First-principles data

AlNiY in #189
functional: r2SCAN
density of electronic states g(E) within roughly 0.4 eV on either side of the Fermi level: 0.685 states/eV per atom

AlN₂Sc in #33, neutral missing N atom (site 2 of 2), supercell of 32 atoms
functional: r²SCAN+rVV10
net spin magnetisation per cell: 1 Bohr magnetons
maximum site-projected spin moment: 0.089 Bohr magnetons

CN₃Nb₂Ta₂(112̄0) surface in #156, 6.0 Å thick
functional: PET-OMat-S (machine-learned potential)
surface energy σ: 2.66 J/m²

Al₂InN₃, (11-20) film, roughly 10 angstroms thick, using the ordered phase's crystallographic axes
functional: HSE06@PBE
electron affinity (EA): 3.87 eV

AuBe5-type Cu₅Lu
functional: PBEsol
density of electronic states g(E) within roughly 0.4 eV on either side of the Fermi level: 0.479 states/eV per atom

MgO₄Zn₃ in #8
functional: HSE06@PBE
calculated bandgap energy: 3.13 eV
expt.: Mg0.25Zn0.75O (alloy, wurtzite, P63mc): band gap 3.8 eV (film, 300 K, optical absorption)

Cu2O in Pn-3m
functional: LDA
compression modulus: 148 GPa
expt.: bulk modulus 110 GPa (cuprite, low-temperature limit)

titanium orthosilicate in #82
functional: rigid-ion Morse (force field)
remark: doubtful
SiO₂–TiO₂ mixing energy (I4̄2d endmembers as reference): 11.85 meV per atom

baddeleyite (zirconium(IV) oxide), neutral missing Zr atom, 24-atom supercell, Zr-rich conditions
functional: PBEsol
formation energy: 16.72 eV

LiAlSi2O6 in C2/c
functional: PBE
calculated bandgap energy: 5.37 eV

Li₂N₄NbTa in #12
functional: WC
remark: doubtful
reciprocal of the direction-averaged inverse hole effective mass: 0.777 m_e

indium(II) sulfide(010) surface in #58, 21.4 Å thick
functional: PBE
average nearest-neighbor distance ⟨d_NN⟩: 2.563 Å
slab thickness d between the centres of the outermost atoms: 18.58 Å
minimum atomic pair distance r_min: 2.544 Å

AgAl₅(100) surface in #12, 14.1 Å thick
functional: PBEsol
remark: doubtful
density of electronic states g(E) within roughly 0.2 eV on either side of the Fermi level: 0.384 states/eV per atom

GaAlN2 in P3m1, (11-20) surface, 6.2 Å film
functional: PET-MAD-S 1.6 (machine-learned potential)
surface energy σ: 2.16 J/m²

Sb2Te3 in R-3m, sheet, 2 layers
functional: r²SCAN+rVV10
ionization energy: 4.73 eV

Ga3Al3P5As in Pmm2, Si substituting for P (site 1 of 3), 1 in 10
functional: PBE+D3
remark: doubtful
net spin magnetisation per cell: 0.435 Bohr magnetons
maximum site-projected spin moment: 0.054 Bohr magnetons

HfMoW₃Zr in #160
functional: optB88-vdW
remark: doubtful: it includes the strain energy of another functional's geometry
HfZrW₄–HfZrMo₄ mixing energy (F4̄3m endmembers as reference): 6.585 meV per atom

Mg3Zn2CdO6 in P31m, Cu substituting for Zn, 1 in 6
functional: r2SCAN
calculated largest energy gap near the Fermi level: 0.703 eV
calculated occupied-unoccupied gap: 0.000 eV

N₄Si₂Sn(010) surface in #11, 4.6 Å thick
functional: PBEsol+D3(BJ)
electron affinity (EA): 5.61 eV

CuZr₂, (001) film, ca. 11 Å thick, outermost zirconium exchanged for aluminum
functional: r2SCAN
density of electronic states g(E) within roughly 0.2 eV on either side of the Fermi level: 0.434 states/eV per atom

AuCu3-type MgPd₃, Ce dopant on a Mg site, 11.1% Ce-doped
functional: PBE
remark: doubtful: the average over energy may be far from the value at the Fermi level itself, and can even change the other way
density of electronic states g(E) within roughly 0.4 eV on either side of the Fermi level: 0.849 states/eV per atom

S₃SeW₂ in #187, neutral missing W atom (site 3 of 3), supercell of 36 atoms
functional: PBE+D3(BJ)
remark: doubtful: the moment doesn't fit the electron count, so bands are partly filled on this k-mesh
net spin magnetisation per cell: 0.623 Bohr magnetons
maximum site-projected spin moment: 0.074 Bohr magnetons

hafnium titanate(010) surface in #7, 14.7 Å thick
functional: LDA
calculated minimum direct energy gap: 2.689 eV

Al₃InP₄ in #215
functional: CHGNet 0.3.0 (machine-learned potential)
Hill shear modulus: 13.82 GPa
VRH Young's modulus: 38.84 GPa
InP–AlP mixing energy (F4̄3m endmembers as reference): -25.51 meV per atom
isotropic Poisson ratio (VRH): 0.405
empirically predicted hardness H_V: 2.087 GPa
longitudinal sound speed in the polycrystalline material: 5.346 km/s